DFT results

When the (100) facet of AgAuCu$_{2}$Sn$_{2}$ (I4mm) (8.4 Å film) is calculated with PBE+D3 (remark: doubtful), the density of states within about 0.2 eV of the Fermi level is 0.405 states/eV per atom. When the (110) facet of AsMoP (Cmc2$_{1}$) (12.4 Å film) is calculated with r²SCAN, the density of states within about 0.2 eV of the Fermi level is 0.463 states/eV per atom. When a nanosheet of Nb$_{2}$PdS$_{6}$ (C2/m) (1 layer) is calculated with rev-vdW-DF2, the density of states within about 0.2 eV of the Fermi level is 0.172 states/eV per atom. We ran r²SCAN on the (100) facet of CoSi$_{3}$Th (I4mm) (12.4 Å film) and found that its density of states within about 0.2 eV of the Fermi level is 0.371 states/eV per atom. When CsCl-type AlFe is calculated with GGA-PBEsol, the density of states within about 0.2 eV of the Fermi level is 1.071 states/eV per atom, the mean Fermi velocity is 3.213 10⁵ m/s, the spin polarisation near the Fermi level is -72.64 % and the largest spin moment on one atom is 0.734 μB. In experiments on it, the ordered moment is 0 μB (for Fe). When S$_{4}$SnV (P2/m) is calculated with LDA, the density of states within about 0.2 eV of the Fermi level is 0.512 states/eV per atom, the spin polarisation near the Fermi level is 27.62 % and the largest spin moment on one atom is 0.482 μB. We ran LDA on a sheet of NbWS2Se2 (Cm) (2 layers) and found that its density of states within about 0.2 eV of the Fermi level is 0.553 states/eV per atom. We ran RPBE on a (100)-oriented film of ordered PtGe$_{0.5}$Si$_{0.5}$ (about 7 Å thick (on the ordered crystal's own axes), with Ta for the outermost Ge) and found that its density of states within about 0.2 eV of the Fermi level is 0.419 states/eV per atom.